Simulation summary

## ordered GaTe₀.₅Se₀.₅ in R3m, freestanding sheet, layer count 1
HSE06@PBE results
remark: doubtful
IP: 5.80 eV

## α-GeSe, freestanding sheet, layer count 2
LDA results
calculated band-gap energy: 0.96 eV
experiment: GeSe (Pnma): band gap 1.26 eV (nanostructure, 4 layers, diffuse reflectance)

## Hf₃S₄Se₂, neutral selenium-on-sulfur antisite (Se_S) (site 2 of 4) in a sheet, supercell size: 27 atoms
PBE results
IP: 5.91 eV

## Pt₃SrBa₂Sb₃ in R32
r2SCAN results
density of states within about 0.4 eV of the Fermi energy: 0.510 states/eV per atom
highest zone-center phonon frequency of the computed cell: 189.5 1/cm
enthalpy of mixing ΔH_mix from the P-6m2 end members BaPtSb and SrPtSb: 11.43 meV per atom

## herzenbergite (SnS), substitutional indium impurity at the tin site (In_Sn), with 6.25% indium
LDA results
remark: doubtful
net spin magnetization integrated over the cell: 0.009 μB
max. atomic spin moment ms: 0.001 μB

## Co₂C (100) in Pnnm, 10.8 Å thick film
LDA results
density of states within about 0.2 eV of the Fermi energy: 1.013 states/eV per atom
DOS spin polarization near EF: -31.17 %
max. atomic spin moment ms: 0.705 μB

## Ni₃CoSi₈ in Cmmm, neutral silicon vacancy (V_Si) (next to 4 Ni), supercell size: 24 atoms
PBE results
average displacement of first-nearest-neighbor atoms away from the defect site: 0.033 Å
largest displacement of a host atom: 0.059 Å

## ordered TaW₀.₅Mo₀.₅N₂ in P-6m2, substitutional niobium impurity at the tungsten site (Nb_W), on 1 of 4 sublattice sites
PBE results
energy of substitution: -2.04 eV

## ordered Sn₀.₃Si₀.₇ in R3m, substitutional bismuth impurity at the tin site (Bi_Sn) (site 2 of 3), on 1 of 12 sublattice sites
PBEsol results
energy of substitution: 1.00 eV

## ordered Mg₀.₂₅Cd₀.₂₅Zn₀.₅O (010) in Amm2, 3.9 Å thick film
LDA results
electron work function: 5.85 eV

## ScYN₂ in P4/mmm
PBEsol results
cell parameter a: 3.314 Å
unit-cell parameter c: 4.672 Å
mass per unit volume: 5.240 g/cm^3
mean nearest-neighbour (NN) spacing: 2.336 Å
shortest interatomic contact: 2.336 Å

## ordered NbWS₂.₅Se₁.₅ in P3m1, neutral sulfur-on-selenium antisite (S_Se) (site 2 of 3), supercell size: 48 atoms
PBE+D3(BJ) results
average displacement of first-nearest-neighbor atoms away from the defect site: -0.035 Å
largest displacement of a host atom: 0.035 Å

## hexagonal K₃Sb
PBEsol results
ΔHf: -0.41 eV per atom
experiment: formation enthalpy -188 kJ/mol (hexagonal DO18, 298 K)

## AuCu3 in P-6m2
PBE results
single-crystal elastic constant C33: 209.7 GPa
single-crystal elastic constant C44: 34.35 GPa

## GeSb₂Te₄ (10-11) in R-3m, 11.0 Å thick film
r2SCAN results
surface energy γ: 0.19 J m⁻²

## AlGaInAs₃ in Imm2
PET-OMat-S (machine-learned potential) results
remark: without LO-TO splitting
highest Γ-point phonon frequency: 348 1/cm

## antifluorite Mg2Ge in Fm-3m, Sb substituting for Ge, 1 in 8
LAK results
calculated largest eigenvalue gap in the neighborhood of the Fermi level: 0.464 eV
calculated occupied-unoccupied gap: 0.000 eV
experiment: undoped Mg2Ge (antifluorite, Fm-3m): band gap 0.54 eV (298 K, indirect)

## Li₂CSe₃ in P6₃/mcm, substitutional boron impurity at the carbon site (B_C), with 25% boron
r2SCAN results
remark: doubtful
density of states within about 0.4 eV of the Fermi energy: 0.208 states/eV per atom

## NbGeSb (100) in P4/nmm, 7.4 Å thick film
PET-OMat-S (machine-learned potential) results
surface energy γ: 1.40 J m⁻²

## Tl₃Cl₂I in P-6m2, neutral iodine vacancy (V_I), supercell size: 24 atoms
HSE06 results
calculated largest eigenvalue gap in the neighborhood of the Fermi level: 2.414 eV
calculated occupied-unoccupied gap: 0.000 eV

## ordered Zr₀.₅Ti₀.₅N in P-6m2
PBEsol results
density of states within about 0.2 eV of the Fermi energy: 0.279 states/eV per atom

## IrTiO₄ (010) in P2₁/c, 9.2 Å thick film
SevenNet-l3i5 (machine-learned potential) results
surface energy γ: 1.22 J m⁻²

## ZrHf₂CN₂ (010) in Imm2, 4.6 Å thick film
WC results
remark: doubtful: it includes the strain energy of another functional's geometry
surface energy γ: 1.98 J m⁻²

## B2 CuSc, neutral scandium-on-copper antisite (Sc_Cu), supercell size: 32 atoms
PBE results
average displacement of first-nearest-neighbor atoms away from the defect site: 0.128 Å
largest displacement of a host atom: 0.133 Å

## NbTa₂N₃ in R32, substitutional zirconium impurity at the tantalum site (Zr_Ta), on 1 of 8 sublattice sites
LDA results
remark: doubtful
energy of substitution: -0.29 eV

## ordered HfS₀.₅Se₀.₅Te in P3m1
PBE+D3(BJ) results
cell parameter a: 3.769 Å
unit-cell parameter c: 12.61 Å

## SnGe3 in R3m, (11-20) surface, 6.3 Å film, hydrogen-capped
PBEsol results
calculated minimum direct band gap: 1.376 eV

## MnLiF₃ in P6₃22
LDA results
remark: not the ground state
max. atomic spin moment ms: 4.453 μB

## Ni₂MnGe₂ (001) in Cmcm, 9.6 Å thick film
LDA results
remark: doubtful
calculated band-gap energy: 0.00 eV

## ZnZrHf in I4mm
PBE results
remark: doubtful: it includes the strain energy of another functional's geometry
ΔHf: -0.20 eV per atom

## ordered InP₀.₆As₀.₄ (11-20) in R3m, 8.6 Å thick film
PBE results
electron affinity (EA): 4.07 eV

## Mg2Cu3Si in P63/mmc, (10-10) surface, 12.9 Å film
PET-MAD-S 1.6 (machine-learned potential) results
surface energy γ: 1.39 J m⁻²